Simulation summary

With PET-OMat-S (machine-learned potential), we obtain for the neutral point defect V_Te (site 1 of 5) in Ga7Te10 (R32) (34-atom cell, Te-rich growth conditions) a formation energy E_f of 1.67 eV.
Calculations on HfVS4 (P2/m) with PBE+D3(BJ) yield a magnetic moment per atom of 0.17 μB/atom.
With PBE, we obtain for the (101) surface of collapsed tetragonal CaFe2As2 (I4/mmm) (3.7 Å film) (remark: doubtful) an IP of 4.70 eV.
Calculations on the ordered Zr0.2Ti0.8N (100) surface (C2/m) (4.4 Å thick film) with PBEsol yield a density of states N(E) averaged over approximately E_F ± 0.2 eV of 0.483 states/eV per atom.
With LDA, we obtain for a 2D sheet of GeBi2Te4 (R-3m) (1L) an IP of 5.36 eV.
With r²SCAN, we obtain for the MoRu3 (0001) surface (P63/mmc) (8.6 Å thick film) (remark: doubtful: it includes the strain energy of another functional's geometry) a surface energy σ of 2.52 J/m^2.
Calculations on ordered InP0.5As0.5 (R3m) with PBEsol yield an average volume per atom of 26.8 Å^3/atom.
With PBEsol, we obtain for the point defect Nb_Hf in rock-salt HfC (Fm-3m) (doped with 25% niobium) (remark: doubtful) a density of states N(E) averaged over approximately E_F ± 0.4 eV of 0.217 states/eV per atom.
Calculations on the neutral point defect Ga_In (next to 4 Sb) in ordered In0.6Ga0.4P0.6Sb0.4 (Cm) (30-atom supercell, elemental reference states) with PET-OMat-S (machine-learned potential) yield a formation energy E_f of -0.37 eV.
With PBEsol, we obtain for N substituting for O (site 1 of 8) in MgZnO2 (P3m1) (1 in 24) a calculated E_gap (HOMO-LUMO) of 0.000 eV.
With HSE06@PBE, we obtain for CaBe2CS (P3m1) a calculated bandgap energy of 2.16 eV.
With HSE06, we obtain for YAlO3 (R32) a calculated largest energy gap near the Fermi level of 5.870 eV and a calculated E_gap (HOMO-LUMO) of 5.870 eV.
Calculations on the neutral point defect V_N (next to 1 Ga and 3 In) in In3GaAl2N6 (P3m1) (36-atom host supercell) with PBE (remark: doubtful) yield a net spin magnetisation per cell of 0.122 μ_B and a largest on-site spin moment of 0.012 μ_B.
Calculations on the (11-20) surface of Ti4Al2CN (P-3m1) (6.1 Å film) with r²SCAN (remark: doubtful: it includes the strain energy of another functional's geometry) yield a surface energy σ of 2.41 J/m^2.
Calculations on a 2D sheet of ordered Hf0.5Zr0.5SnSe4 with PBE yield a formation energy per atom of -0.80 eV atom⁻¹.
With PW91, we obtain for the (111) surface of NiAs2 (Fm-3m) (16.7 Å film) a density of states N(E) averaged over approximately E_F ± 0.2 eV of 0.404 states/eV per atom.
Calculations on the Ga2AlN3 (11-20) surface (P3m1) (8.0 Å thick film) with RPBE (remark: doubtful: it includes the strain energy of another functional's geometry) yield a surface energy σ of 1.68 J/m^2.
With PBEsol, we obtain for TaNbC2 (P-6m2) an average volume per atom of 12.9 Å^3/atom.
Calculations on L10 PdPt with r2SCAN+D3(BJ)-ATM yield a density of states N(E) averaged over approximately E_F ± 0.2 eV of 1.709 states/eV per atom and a mean Fermi velocity ⟨v_F⟩ of 3.464 10⁵ m/s.
With RPBE, we obtain for CdO (Fm-3m) an average volume per atom of 14.1 Å^3/atom. In experiments on it, the volume is 12.95 Å³/atom (diffraction).
With PBE0@PBE, we obtain for the m-HfO2 (010) surface (10.4 Å thick film) a calculated direct band gap of 4.043 eV. When bulk HfO2 (monoclinic, P21/c) is measured, the smallest direct gap is 5.61 eV (powder, 300 K, diffuse reflectance).
With PBE, we obtain for the (101) surface of CuO (P42/mmc) (5.0 Å film) a surface energy σ of 0.68 J/m^2.
With LDA, we obtain for Cl substituting for Se (site 2 of 2) in Mo2SeTe3 (P3m1) (12.5% Cl) (remark: doubtful) a net spin magnetisation per cell of 0.069 μ_B and a largest on-site spin moment of 0.022 μ_B.
Calculations on the point defect N_C in zinc-blende TiC (F-43m) (1 out of 16) with PBEsol yield a length of lattice vector a of 4.679 angstrom, a ⟨d⟩ from the doped site to its 4 NNs of 2.000 angstrom and a relative variation of the volume per atom of -0.711 %.